Calculated properties

crystal; space group; case; functional; remark; result; experiment
tetragonal Ba₂IrNiO₆; I4/mmm; in the Sr₂IrNiO₆ lattice; r2SCAN; without LO-TO splitting; ω_max(Γ) 772 cm-1; -
Na3Ba3AsSb2; P-62m; -; HSE06; -; cell volume per atom 33.9 Å³/atom; -
monoclinic Al₄SbAs₃; P2₁; -; r2SCAN; -; cell volume per atom 22.5 Å³/atom; -
HgZrPd; P4/nmm; -; PBEsol; -; electronic density of states near the Fermi level (within about 0.2 eV) 0.542 states/eV per atom; -
cubic NbWV₄; F4̄3m; in the MnWV₄ lattice; OFR2; -; computed electronic band gap 0.00 eV; -
orthorhombic Ag₂CdSiS₂Se₂; Fmm2; -; HSE06; -; cell volume per atom 24.2 Å³/atom; -
half-Heusler ZrRuTe; -; -; LDA; -; bulk modulus B0 164 GPa; -
orthorhombic In₄NAs₃; Pmm2; -; r2SCAN; -; cell volume per atom 24.6 Å³/atom; -
Pd3AgCu2; P-3m1; -; EAM (force field); -; lowest q = 0 optical phonon frequency ν_opt (minus sign if imaginary) 42.91 cm-1; -
tetragonal B₂NP; P4̄m2; under 4 GPa; MS2; -; computed electronic band gap 0.79 eV; -
orthorhombic ReNbB₂; Amm2; -; PET-OMat-S (machine-learned potential); -; cell volume per atom 10.8 Å³/atom; -
triclinic SrLaZnNbO₆; P1; -; SevenNet-0 (machine-learned potential); -; ΔEf -2.74 eV atom⁻¹; -
tetragonal CaPtAl₃; I4mm; -; TPSS; -; cell volume per atom 19.6 Å³/atom; -
tetragonal NaMgPO₄; I4̄; under 20 GPa; HSE06; without LO-TO splitting; ω_max(Γ) 1150 cm-1; -
tetragonal Ag₂CdI₄; I4̄2m; -1.2% equibiaxial strain in (100); HISS; -; cell volume per atom 38.9 Å³/atom; -
BaMnWO6; P312; +2% uniaxial strain along [11-20], other dimensions held; GW (G0W0@r2SCAN); -; computed electronic band gap 3.57 eV; -
HgV2O6; Amm2; -; PBEsol; doubtful; "mean electronic dielectric constant ε∞ 4.332; long-wavelength index of refraction (isotropic average) 2.081"; -
tetragonal Ni₂AuCu; P4/mmm; -; r2SCAN; without LO-TO splitting; ω_max(Γ) 248 cm-1; -
cubic ZrNbRu₂; Fm3̄m; -; r2SCAN; -; ΔEf -0.46 eV atom⁻¹; -
tetragonal MgZn₂Te₃; P4̄m2; -; r2SCAN; -; cell volume per atom 30.2 Å³/atom; -
tetragonal Na₂ScCl₅; P4/mmm; -; SCAN+rVV10; -; cell volume per atom 28.4 Å³/atom; -
CsCl-type MnPd; -; under +5.4% shear between [110] and [001]; rVV10; not the ground state; "electronic density of states near the Fermi level (within about 0.2 eV) 0.605 states/eV per atom; DOS spin polarization near EF -55.16 %; max. atomic spin moment ms 3.888 Bohr magnetons; strain energy per atom 11.09 meV per atom; τ_shear 4.216 GPa"; unstrained MnPd (P4/mmm): ordered moment = 4.4 μB (for Mn, neutron diffraction)
hexagonal Ba₂PdAuP₂; P6̄m2; -; MS-PBEl; -; ΔEf -0.95 eV atom⁻¹; -
monoclinic MgHfF₆; C2/m; -; r2SCAN; doubtful: the cell's symmetry or starting geometry may have kept it from a lower structure; static dielectric constant κ 5.2; -
tetragonal CdZn₃O₄; P4̄m2; +0.5% uniaxial deformation along [001]; HSE06; -; computed electronic band gap 1.82 eV; CdZn3O4 (alloy, P63mc): band gap = 2.46 eV (film, near-band-edge luminescence)
orthorhombic Nb₂O₅; Pmmn; -; r2SCAN; doubtful: two programs disagree under PBEsol; avg. NN distance rNN 1.855 Å; -
ScAgZnAl; F-43m; -; PBEsol; -; bulk modulus B0 101 GPa; -
FeMn3B2; Fmm2; -1% biaxial strain in the (001) plane; r2SCAN; -; computed electronic band gap 0.00 eV; -
hexagonal CsCaCO₃F; P6̄m2; -; HSE06; -; cell volume per atom 16.4 Å³/atom; CsCaCO3F (P-62m): volume = 16.19 Å³/atom (293 K, diffraction)
hexagonal V₄C₂SSe; P6̄m2; -; HSE03+SOC; -; computed electronic band gap 0.00 eV; -
hexagonal InGaAlN₃; P6₃mc; -; PET-OMat-S (machine-learned potential); -; lowest q = 0 optical phonon frequency ν_opt (minus sign if imaginary) 58.18 cm-1; -
tetragonal NbPt₄; I4/m; -; SevenNet-l3i5 (machine-learned potential); -; bulk modulus B0 248 GPa; -